First-principles data

With r2SCAN+rVV10, we obtain for fluorobenzoic acid (P21) a V/N of 9 Å³/atom.

Calculations on Zn2Sr2As3 (C2/m) (-1.2% (001) biaxial strain) with N12 yield a V/N of 23 Å³/atom. Measurements on unstrained Zn2Sr2As3 (C2/m) find a volume of 23.86 Å³/atom (173 K, diffraction).

Calculations on Cd4HgS4Te (Cm) (-1.6% biaxial strain in the (001) plane) with PBEsol yield a V/N of 26 Å³/atom.

Calculations on Sn4Pb (P-3m1) with PBEsol yield a V/N of 27 Å³/atom.

With MACE-MPA-0 (machine-learned potential), we obtain for Ni4RuPt3 (Pmm2) a V/N of 13 Å³/atom.

Calculations on Zn4CdSe4Te (R3m) with r²SCAN yield a V/N of 25 Å³/atom.

Calculations on YInTlLaSe4 (P2/m) with PBEsol yield a V/N of 29 Å³/atom.

With PET-MAD-S 1.6 (machine-learned potential), we obtain for Ge4SiC (P3m1) (-1% (0001) biaxial strain) a V/N of 18 Å³/atom.

Calculations on ZnPdRuSr2 (Imm2) with r²SCAN yield a V/N of 23 Å³/atom.

Calculations on NaLiV2Se3S (C2/m) (+3% biaxial strain in the (001) plane) with r2SCAN+D3(BJ) yield a V/N of 18 Å³/atom.

With WC, we obtain for silver zinc tin sulfide (Fmm2) a V/N of 23 Å³/atom.

Calculations on GaAl7P2As6 (Pm) (-1% biaxial strain in the (100) plane) with HSE06 yield a V/N of 22 Å³/atom.

With MACE-MPA-0 (machine-learned potential), we obtain for tetragonal magnesium orthotitanate a V/N of 11 Å³/atom.

With r²SCAN, we obtain for CoMnGe (I4mm) (remark: doubtful: it relaxed to a cell whose proportions differ from the given one's by over 8%) a V/N of 13 Å³/atom.

Calculations on Ga7N3As4 (R3m) (16 GPa) with PET-OMAD-S (machine-learned potential) yield a V/N of 15 Å³/atom.

Calculations on VMoCr2N4 (P-6m2) (P-6m2-ordered, unlike-pair fraction 9%) with PBEsol yield a V/N of 9 Å³/atom.

Calculations on Nb3W2Ta3 (Imm2) with PET-OMat-S (machine-learned potential) yield a V/N of 18 Å³/atom.

Calculations on indium nitride (P42/mnm) with MACE-MPA-0 (machine-learned potential) yield a V/N of 17 Å³/atom. Experimentally, InN (P63mc) has a volume of 15.39 Å³/atom (diffraction).

Calculations on Pb2STe (R-3m) (R3m-ordered, unlike-pair fraction 50%) with PBEsol yield a V/N of 29 Å³/atom.

With r²SCAN, we obtain for 3R-CuLaO2 (-3% (11-20) biaxial strain) a V/N of 18 Å³/atom. As measured, unstrained CuLaO2 (R-3m) has a volume of 18.10 Å³/atom (diffraction).

Calculations on Sn3AgAu3 (Cm) (-1% (100) biaxial strain) with PBEsol yield a V/N of 21 Å³/atom.

With MACE-MPA-0 (machine-learned potential), we obtain for CrMo5 (C2/m) a V/N of 15 Å³/atom.

Calculations on Ag2HfSeO6 (Fm-3m) with PBEsol yield a V/N of 11 Å³/atom.

Calculations on AlAuSiSe4 (I-4) with HSE06 yield a V/N of 24 Å³/atom.

Calculations on AlGa2As3 (Cm) with HSE06 yield a V/N of 23 Å³/atom.

Calculations on AgAlGeO4 (I-4) (+1.2% biaxial strain in the (001) plane) with r²SCAN yield a V/N of 14 Å³/atom.

With PBEsol, we obtain for Al3AuIn3Ge2 (P-62m) (+2.4% (10-10) biaxial strain) a V/N of 20 Å³/atom.

With MACE-MPA-0 (machine-learned potential), we obtain for FeLuGe2 (Cmcm) (-4.5% (001) biaxial strain) a V/N of 17 Å³/atom.

Calculations on AlAuPtSc (F-43m) with HSEsol+SOC yield a V/N of 16 Å³/atom.

With PBEsol, we obtain for NiPt2Si (Fmmm) a V/N of 13 Å³/atom.

Calculations on Mo2Co4VTa (P-4m2) with PET-OMat-S (machine-learned potential) yield a V/N of 13 Å³/atom.

Calculations on In2Al5As4P3 (R3m) (at 2 GPa) with PBEsol yield a V/N of 23 Å³/atom.